{"formula": "NaY2CuS4", "sg": "Cmcm, no. 63", "xc": "MACE-MPA-0+D3(BJ) (machine-learned potential)", "volume per atom [A^3/atom]": 20.9}
{"formula": "MoZrN2", "sg": "P-6m2, no. 187", "xc": "LDA", "volume per atom [A^3/atom]": 10.5}
{"formula": "Ba3ZrTi2O9", "sg": "Pmm2", "case": "-1.6% uniaxial strain along [010]", "xc": "PBEsol", "volume per atom [A^3/atom]": 13.3}
{"formula": "Sn2Ge5Te7", "sg": "C2/m", "xc": "WC", "volume per atom [A^3/atom]": 28.1}
{"formula": "TiWAlC", "sg": "P-6m2, no. 187", "case": "pressure: 8 GPa", "xc": "PBEsol", "volume per atom [A^3/atom]": 12.7}
{"formula": "rutile VO2", "sg": "P42/mnm", "case": "+2.4% biaxial strain in the (110) plane", "xc": "PET-OMat-S (machine-learned potential)", "remark": "doubtful: it relaxed to a cell whose proportions differ from the given one's by over 8%", "volume per atom [A^3/atom]": 10.7, "expt.": "unstrained VO2 (P42/mnm): volume = 9.77 Å³/atom (diffraction)"}
{"formula": "Zr2SiGeO8", "sg": "Pmmm", "xc": "rigid-ion Morse (force field)", "volume per atom [A^3/atom]": 11.0}
{"formula": "BaSrZr2O6", "sg": "P4/mmm", "case": "+1.5% biaxial strain in the (001) plane", "xc": "PBE", "volume per atom [A^3/atom]": 15.2}